Computed values

We ran PET-OMat-S (machine-learned potential) on In5N3P2 [R3m] and found that its elastic stiffness constant C<sub>44</sub> is 30.62 GPa, its Hill-averaged Poisson ratio is 0.314, its Vickers hardness (empirical model) is 5.305 GPa, its polycrystalline longitudinal sound velocity is 4.782 km s⁻¹, its speed of sound (shear waves, polycrystal) is 2.490 km s⁻¹ and its θ<sub>D</sub>^el is 306.2 K. When In<sub>5</sub>Te<sub>2</sub>Se<sub>2</sub>S [R3m] is calculated with SevenNet-l3i5 (machine-learned potential), the elastic stiffness constant C<sub>44</sub> is 16.80 GPa, the Hill-averaged Poisson ratio is 0.328, the polycrystalline longitudinal sound velocity is 2.932 km s⁻¹, the speed of sound (shear waves, polycrystal) is 1.482 km s⁻¹ and the θ<sub>D</sub>^el is 163.5 K. When Sr<sub>2</sub>YS<sub>3</sub> [P-3m1] is calculated with SevenNet-0 (machine-learned potential), the elastic stiffness constant C<sub>44</sub> is 39.39 GPa, the Hill-averaged Poisson ratio is 0.265, the polycrystalline longitudinal sound velocity is 4.859 km s⁻¹, the speed of sound (shear waves, polycrystal) is 2.747 km s⁻¹ and the θ<sub>D</sub>^el is 310.0 K. We ran PBEsol on CdHg<sub>3</sub>Te<sub>4</sub> [I-42m] and found that its elastic stiffness constant C<sub>44</sub> is 20.47 GPa, its Hill-averaged Poisson ratio is 0.349, its polycrystalline longitudinal sound velocity is 2.869 km s⁻¹, its speed of sound (shear waves, polycrystal) is 1.383 km s⁻¹ and its θ<sub>D</sub>^el is 142.1 K. When Mn<sub>2</sub>Fe<sub>2</sub>Co [R-3m] is calculated with MACE-MPA-0 (machine-learned potential), the elastic stiffness constant C<sub>44</sub> is 57.30 GPa, the Hill-averaged Poisson ratio is 0.334, the polycrystalline longitudinal sound velocity is 5.350 km s⁻¹, the speed of sound (shear waves, polycrystal) is 2.672 km s⁻¹ and the θ<sub>D</sub>^el is 399.1 K. We ran LDA on α-CuInSe<sub>2</sub> and found that its elastic stiffness constant C<sub>44</sub> is 34.57 GPa, its Hill-averaged Poisson ratio is 0.341, its polycrystalline longitudinal sound velocity is 4.132 km s⁻¹, its speed of sound (shear waves, polycrystal) is 2.031 km s⁻¹ and its θ<sub>D</sub>^el is 236.6 K. In the lab, CuInSe2 (I-42d) shows a Poisson's ratio of 0.35 (polycrystal, 295 K, from pulse-echo speeds of sound), a longitudinal speed of sound of 3.77 km/s (diamond-like, literature experiment), a transverse speed of sound of 2.1 km/s (diamond-like, literature experiment) and a Debye temperature of 222 K (chalcopyrite, calorimetric, 0 K value, low-temperature specific heat). When SrMg<sub>2</sub>Zn<sub>2</sub>In<sub>2</sub> [R-3m] is calculated with PET-MAD-S 1.6 (machine-learned potential), the elastic stiffness constant C<sub>44</sub> is 30.06 GPa, the Hill-averaged Poisson ratio is 0.189, the polycrystalline longitudinal sound velocity is 4.318 km s⁻¹, the speed of sound (shear waves, polycrystal) is 2.674 km s⁻¹ and the θ<sub>D</sub>^el is 304.2 K. We ran PET-OMat-S (machine-learned potential) on ZrCoGe [P4/nmm] and found that its elastic stiffness constant C<sub>44</sub> is 82.04 GPa, its Hill-averaged Poisson ratio is 0.260, its polycrystalline longitudinal sound velocity is 5.858 km s⁻¹, its speed of sound (shear waves, polycrystal) is 3.338 km s⁻¹ and its θ<sub>D</sub>^el is 439.6 K. We ran SevenNet-0 (machine-learned potential) on La3Te2S [P-3m1] and found that its elastic stiffness constant C<sub>44</sub> is 33.14 GPa, its Hill-averaged Poisson ratio is 0.364, its polycrystalline longitudinal sound velocity is 3.622 km s⁻¹, its speed of sound (shear waves, polycrystal) is 1.676 km s⁻¹ and its θ<sub>D</sub>^el is 179.0 K. When KScTe<sub>4</sub> [P4/nbm] is calculated with r²SCAN, the elastic stiffness constant C<sub>44</sub> is 12.31 GPa, the Hill-averaged Poisson ratio is 0.253, the polycrystalline longitudinal sound velocity is 3.312 km s⁻¹, the speed of sound (shear waves, polycrystal) is 1.905 km s⁻¹ and the θ<sub>D</sub>^el is 197.4 K. We ran MACE-MPA-0 (machine-learned potential) on Sc4HfN4 [R-3m] and found that its elastic stiffness constant C<sub>44</sub> is 73.61 GPa, its Hill-averaged Poisson ratio is 0.242, its polycrystalline longitudinal sound velocity is 7.258 km s⁻¹, its speed of sound (shear waves, polycrystal) is 4.236 km s⁻¹ and its θ<sub>D</sub>^el is 594.0 K. When SrTe [P63/mmc] is calculated with SevenNet-l3i5 (machine-learned potential), the elastic stiffness constant C<sub>44</sub> is 17.26 GPa, the Hill-averaged Poisson ratio is 0.286, the polycrystalline longitudinal sound velocity is 3.299 km s⁻¹, the speed of sound (shear waves, polycrystal) is 1.804 km s⁻¹ and the θ<sub>D</sub>^el is 176.9 K. We ran SevenNet-l3i5 (machine-learned potential) on TaNb<sub>4</sub>CN<sub>4</sub> [I4mm] and found that its elastic stiffness constant C<sub>44</sub> is 67.36 GPa, its Hill-averaged Poisson ratio is 0.346, its polycrystalline longitudinal sound velocity is 6.659 km s⁻¹, its speed of sound (shear waves, polycrystal) is 3.235 km s⁻¹ and its θ<sub>D</sub>^el is 485.3 K. We ran PET-MAD-S 1.6+D3(BJ) (machine-learned potential) on Al<sub>4</sub>SeS<sub>3</sub>Cl<sub>4</sub> [P3m1] and found that its elastic stiffness constant C<sub>44</sub> is 6.32 GPa, its maximum phonon frequency at Γ (simulation cell) is 587.9 cm⁻¹, its ΔE<sub>mix</sub> vs. P3m1 AlSCl and P3m1 AlSeCl is 3.496 meV atom⁻¹ and its Hill-averaged Poisson ratio is 0.274. When MnGa<sub>3</sub> [P4<sub>2</sub>/mnm] is calculated with r²SCAN, the elastic stiffness constant C<sub>44</sub> is 88.18 GPa, the largest single-site spin moment (m<sub>max</sub>) is 1.185 Bohr magnetons, the Hill-averaged Poisson ratio is 0.235, the polycrystalline longitudinal sound velocity is 5.430 km s⁻¹, the speed of sound (shear waves, polycrystal) is 3.196 km s⁻¹ and the θ<sub>D</sub>^el is 417.0 K. When CoNiAl<sub>6</sub> [R3m] is calculated with MACE-MPA-0 (machine-learned potential), the elastic stiffness constant C<sub>44</sub> is 36.57 GPa, the Hill-averaged Poisson ratio is 0.335, the polycrystalline longitudinal sound velocity is 6.364 km s⁻¹, the speed of sound (shear waves, polycrystal) is 3.172 km s⁻¹ and the θ<sub>D</sub>^el is 432.7 K. We ran MACE-MPA-0 (machine-learned potential) on YPt<sub>2</sub>Cu<sub>2</sub> [I4/mmm] and found that its elastic stiffness constant C<sub>44</sub> is 32.40 GPa, its Hill-averaged Poisson ratio is 0.386, its polycrystalline longitudinal sound velocity is 3.792 km s⁻¹, its speed of sound (shear waves, polycrystal) is 1.636 km s⁻¹ and its θ<sub>D</sub>^el is 211.7 K. We ran PBEsol on MgYNiCu [F-43m] and found that its elastic stiffness constant C<sub>44</sub> is 29.02 GPa, its Hill-averaged Poisson ratio is 0.348, its polycrystalline longitudinal sound velocity is 4.625 km s⁻¹, its speed of sound (shear waves, polycrystal) is 2.233 km s⁻¹ and its θ<sub>D</sub>^el is 290.8 K. We ran MACE-MPA-0 (machine-learned potential) on RuRh<sub>2</sub>Pt [P4mm] and found that its elastic stiffness constant C<sub>44</sub> is 169.8 GPa, its Hill-averaged Poisson ratio is 0.288, its polycrystalline longitudinal sound velocity is 5.701 km s⁻¹, its speed of sound (shear waves, polycrystal) is 3.110 km s⁻¹ and its θ<sub>D</sub>^el is 424.2 K. We ran r²SCAN on Cs2NiCl5 [I4mm] and found that its elastic stiffness constant C<sub>44</sub> is 8.09 GPa, its largest single-site spin moment (m<sub>max</sub>) is 0.836 Bohr magnetons, its Hill-averaged Poisson ratio is 0.284, its polycrystalline longitudinal sound velocity is 2.554 km s⁻¹, its speed of sound (shear waves, polycrystal) is 1.403 km s⁻¹ and its θ<sub>D</sub>^el is 145.2 K. When Hf4TiN5 [I4/m] is calculated with SevenNet-l3i5 (machine-learned potential), the elastic stiffness constant C<sub>44</sub> is 94.23 GPa, the Hill-averaged Poisson ratio is 0.302, the polycrystalline longitudinal sound velocity is 5.842 km s⁻¹, the speed of sound (shear waves, polycrystal) is 3.112 km s⁻¹ and the θ<sub>D</sub>^el is 460.7 K. We ran PET-OMAD-S (machine-learned potential) on Y2AuSi2 [P4/mbm] and found that its elastic stiffness constant C<sub>44</sub> is 91.71 GPa, its Hill-averaged Poisson ratio is 0.208, its polycrystalline longitudinal sound velocity is 4.860 km s⁻¹, its speed of sound (shear waves, polycrystal) is 2.951 km s⁻¹ and its θ<sub>D</sub>^el is 359.8 K. When Cu<sub>2</sub>ZnI<sub>4</sub> [I-42m] is calculated with PET-MAD-S 1.6 (machine-learned potential), the elastic stiffness constant C<sub>44</sub> is 18.64 GPa, the Hill-averaged Poisson ratio is 0.281, the polycrystalline longitudinal sound velocity is 2.769 km s⁻¹, the speed of sound (shear waves, polycrystal) is 1.529 km s⁻¹ and the θ<sub>D</sub>^el is 161.4 K. When AlSiO3 [P-31m] is calculated with MACE-MPA-0 (machine-learned potential), the elastic stiffness constant C<sub>44</sub> is 32.14 GPa, the maximum phonon frequency at Γ (simulation cell) is 765.2 cm⁻¹, the Hill-averaged Poisson ratio is 0.286, the polycrystalline longitudinal sound velocity is 8.588 km s⁻¹, the speed of sound (shear waves, polycrystal) is 4.700 km s⁻¹ and the θ<sub>D</sub>^el is 690.5 K. When ZrRuAl [P-62m] is calculated with PET-OMat-S (machine-learned potential), the elastic stiffness constant C<sub>44</sub> is 71.81 GPa, the Hill-averaged Poisson ratio is 0.346, the polycrystalline longitudinal sound velocity is 5.523 km s⁻¹, the speed of sound (shear waves, polycrystal) is 2.681 km s⁻¹ and the θ<sub>D</sub>^el is 347.5 K. When Co<sub>3</sub>Pd<sub>4</sub>Ni [P-6m2] is calculated with EAM (force field), the elastic stiffness constant C<sub>44</sub> is 45.46 GPa and the Hill-averaged Poisson ratio is 0.357. We ran SevenNet-0 (machine-learned potential) on Ta5W4Ru [P4/mmm] and found that its elastic stiffness constant C<sub>44</sub> is 45.82 GPa, its Hill-averaged Poisson ratio is 0.422, its polycrystalline longitudinal sound velocity is 4.236 km s⁻¹, its speed of sound (shear waves, polycrystal) is 1.558 km s⁻¹ and its θ<sub>D</sub>^el is 205.2 K. We ran MACE-MPA-0 (machine-learned potential) on Mn<sub>3</sub>Co [I4/mmm] and found that its elastic stiffness constant C<sub>44</sub> is 149.8 GPa, its Hill-averaged Poisson ratio is 0.213, its polycrystalline longitudinal sound velocity is 5.722 km s⁻¹, its speed of sound (shear waves, polycrystal) is 3.456 km s⁻¹ and its θ<sub>D</sub>^el is 513.2 K. When Nb2CSb [R-3m] is calculated with PET-MAD-S 1.6 (machine-learned potential), the elastic stiffness constant C<sub>44</sub> is 75.93 GPa, the Hill-averaged Poisson ratio is 0.332, the polycrystalline longitudinal sound velocity is 5.470 km s⁻¹, the speed of sound (shear waves, polycrystal) is 2.742 km s⁻¹ and the θ<sub>D</sub>^el is 363.7 K. When Ni<sub>6</sub>Ge<sub>2</sub>Si [P-62m] is calculated with MACE-MPA-0 (machine-learned potential), the elastic stiffness constant C<sub>44</sub> is 91.76 GPa, the Hill-averaged Poisson ratio is 0.340, the polycrystalline longitudinal sound velocity is 5.647 km s⁻¹, the speed of sound (shear waves, polycrystal) is 2.778 km s⁻¹ and the θ<sub>D</sub>^el is 410.0 K. We ran r²SCAN on Fe3PtN [Pm-3m] and found that its elastic stiffness constant C<sub>44</sub> is 65.73 GPa, its largest single-site spin moment (m<sub>max</sub>) is 2.851 Bohr magnetons, its Hill-averaged Poisson ratio is 0.349, its polycrystalline longitudinal sound velocity is 5.386 km s⁻¹, its speed of sound (shear waves, polycrystal) is 2.594 km s⁻¹ and its θ<sub>D</sub>^el is 385.4 K. We ran HSE06 on Li<sub>2</sub>MgCoF<sub>6</sub> [R3] and found that its elastic stiffness constant C<sub>44</sub> is 39.88 GPa, its largest single-site spin moment (m<sub>max</sub>) is 2.733 Bohr magnetons, its Hill-averaged Poisson ratio is 0.277, its polycrystalline longitudinal sound velocity is 6.232 km s⁻¹, its speed of sound (shear waves, polycrystal) is 3.460 km s⁻¹ and its θ<sub>D</sub>^el is 527.9 K.